Computed values

Q: What does evGW0 from r²SCAN give for BaBe₂(BO₃)₂ (space group Fddd, orthorhombic)?
A: The least direct gap by evGW0 is 9.20 eV.

Q: What does evGW0 from PBE give for ZrICl (space group C2/m, monoclinic)?
A: The least direct gap by evGW0 is 1.09 eV.

Task: estimate the evGW0 from r²SCAN result for LiF·2H2O (space group P42/m).
Answer: least direct gap by evGW0 11.05 eV

Q: What does evGW0 from r²SCAN give for Ba₇O₂(O₂)₅ (space group I4mm, tetragonal)?
A: The least direct gap by evGW0 is 3.27 eV.

Task: estimate the evGW0 from r²SCAN result for pyrochlore AgSbO₃.
Answer: least direct gap by evGW0 2.84 eV
Experimentally, AgSbO3 (Fd-3m) has a band gap of 2.3 eV (powder, spectroscopic ellipsometry).

Task: estimate the evGW0 from PBE result for Na₂SnGeF₆ (space group Pm, monoclinic).
Answer: least direct gap by evGW0 6.67 eV

Q: What does evGW0 from r²SCAN give for CaTiN₂ (space group P4/nmm, tetragonal)?
A: The least direct gap by evGW0 is 2.31 eV.

Task: estimate the evGW0 from r²SCAN result for alpha-quartz SiO2 (space group P3221).
Answer: least direct gap by evGW0 10.46 eV
In experiments on SiO2 (P42/mnm), the optical gap is 8.75 eV (single crystal, 290 K, optical absorption threshold).